Calculated properties

Cd2GeO4 (Pbam), on the lattice of Cd2SnO4 | r2SCAN+rVV10 | computed smallest direct gap 0.628 eV
C28H14O6 (#14), at a pressure of 8 GPa | SCC-DFTB+LJ (tight binding) (remark: doubtful) | mean electron mass 6.43 m_e
orthorhombic ZnSiN2 | DFT (PBEsol) | hole mass (harmonic mean over directions) 1.185 m_e
intermetallic Fe6Co5Ni (#71) | MACE-MPA-0 (machine-learned potential) | bulk modulus 201 GPa
NiGa2S4 (nickel gallium sulfide) (#12), (001) in-plane biaxial strain of -4.5%, no out-of-plane cell relaxation | r2SCAN+D3(BJ) | largest spin moment on one atom 1.279 μB
intermetallic V2CoMg (#216) | r2SCAN meta-GGA | computed band gap 0.0 eV
rhombohedral Cr2Se3 (R-3), -3% biaxial strain in the (0001) plane | r2SCAN meta-GGA | density of states within about 0.2 eV of the Fermi level 0.072 states/eV per atom | spin polarisation near the Fermi level 93.10 % | largest spin moment on one atom 3.186 μB; vs expt.: unstrained Cr2Se3 (R-3): ordered moment 2.6 μB (for Cr, 6.5 K, quoted from the magnetic structure study of Adachi et al.)
C6H9GaF3NO (#14) | rVV10 (remark: doubtful) | hole mass (harmonic mean over directions) 3.756 m_e